PbPd6Hf [#123] / r2SCAN / formation energy -0.61 eV per atom
Cu2Sc5Sb [#140] / r2SCAN / volume 20.5 Å³ per atom
Pd6FeTa [#123] / r2SCAN / shear modulus 77 GPa / Young's modulus 204 GPa
Ti5Si3 [P63/mcm], (0001) surface / the study of adsorption in BEEF-vdW (on RPBE's structures) / spread of the adsorption energy of O over BEEF-vdW's ensemble 0.34 eV
NiNbB3 [#63] / r2SCAN (remark: the magnetic order is undecided) / net magnetic moment 0.04 μB per atom
ordered Ba0.875Ca0.125O2 [#8] / PBE0 / volume 16.3 Å³ per atom
Ga4MgNa [#71] / r2SCAN / shear modulus 34 GPa / Young's modulus 83 GPa
La2Ir [I4/m] / r2SCAN / formation energy -0.62 eV per atom
Sc2RuAl3 [P63/mmc] / PBEsol / shear modulus 71 GPa / Young's modulus 179 GPa
HgAg2GeS4 [#7] / HSE06 / volume 23.4 Å³ per atom
CdMg2S3 [#43] / r2SCAN / volume 23.5 Å³ per atom
GaLa3O6 [#36] / r2SCAN+rVV10 / mean electron effective mass 0.70 electron masses
ferroelectric orthorhombic ZrO2, vanadium at the Zr position / the study of a defect (r2SCAN, along one configuration coordinate) / width of the defect's emission band at half its height, at 300 K 0.63 eV / defect's Huang-Rhys factor 18.2
orthorhombic ZrCaO3 / HSE06 / calculated least direct gap 5.64 eV
LiScGeO4 [Pnma] / r2SCAN+rVV10 / mean electron effective mass 0.64 electron masses
rocksalt BaS [#225] / r2SCAN+rVV10 / volume 32.6 Å³ per atom [observed: volume 32.58 Å³/atom (diffraction)]
ilmenite-type LiAsO3 / r2SCAN+rVV10 / Fröhlich coupling α of the electrons 1.90 / binding of the electrons' large polaron 165.5 meV / mass of the electrons' large polaron 0.797 mₑ / Fröhlich coupling α of the holes 5.96 / static permittivity behind the polarons 9.9 / mean energy of the longitudinal polar phonons 85 meV
ordered Sr0.25Ca0.75O [#221] / r2SCAN / static dielectric constant 18.2
Zr3SiO8 [I-42m], interstitial B / r2SCAN (remark: with the framework broken) / binding energy of one added B atom -4.25 eV
LiPbF3 [R3c], (01-12) surface / r2SCAN / surface energy 0.51 J/m²
VLaO4 [#88], (001) facet / r2SCAN (remark: on (001), nearest to La and O) / barrier to splitting adsorbed H2 in r2SCAN 1.31 eV / barrier to splitting gaseous H2 in r2SCAN 1.202 eV / transition-state energy for splitting H2 in r2SCAN 1.20 eV
Zr15NdO32 [#1] / PBEsol / density 5.90 g/cm³ / energy above competing phases 34 meV/atom / states at Fermi level 0.22 per eV per atom
SrIn2O4 [Pnma], carriers: electrons / HSE06 / electron mass in HSE06, in the lightest direction 0.26 mₑ / electron mass in HSE06, in the heaviest direction 0.30 mₑ / assured density-of-states mass of the electrons in HSE06 0.27 mₑ / complexity factor of the electrons in HSE06 1 / assured complexity factor of the electrons in HSE06 1 / least vertical distance from the electrons' band to the next, near its edge, in HSE06 1.67 eV
Co8NbRh15S32 [Cm] / r2SCAN / density 5.50 g/cm³ / energy above competing phases 8 meV/atom / cohesive energy 4.57 eV/atom
AlCuPt2 [#123] / r2SCAN / spin polarisation of the current, negative for the minority spin 0.00 % / lowest plasma frequency of any direction 3.79 eV / highest plasma frequency of any direction 5.18 eV / resistivity times mean free path 20.5 10⁻¹⁶ Ω m² / resistivity times mean free path, along the best axis 15.5 10⁻¹⁶ Ω m² / resistivity times mean free path, along the worst axis 24.5 10⁻¹⁶ Ω m²
In2BiS4 [#74], (101) facet / r2SCAN+rVV10 / surface energy 0.27 J/m²
ZrP2O6F2 [#164], (0001) facet / r2SCAN / surface energy 0.04 J/m²
scheelite-type VScO4, neutral Va_O defect / r2SCAN+rVV10 / change of the net moment by a vacancy 2 μB
Co3Ta4Se12 [P-1] / r2SCAN+rVV10 (remark: the magnetic order is undecided) / largest atomic moment 1.14 μB / magnetisation 0.03 T
HfMgN2 [#141] / r2SCAN / bulk modulus 206 GPa
ZnDy2S4 [#62] / r2SCAN+rVV10 / volume 23.5 Å³ per atom
TiRaO3 [#160] / r2SCAN+rVV10 / volume 13.7 Å³ per atom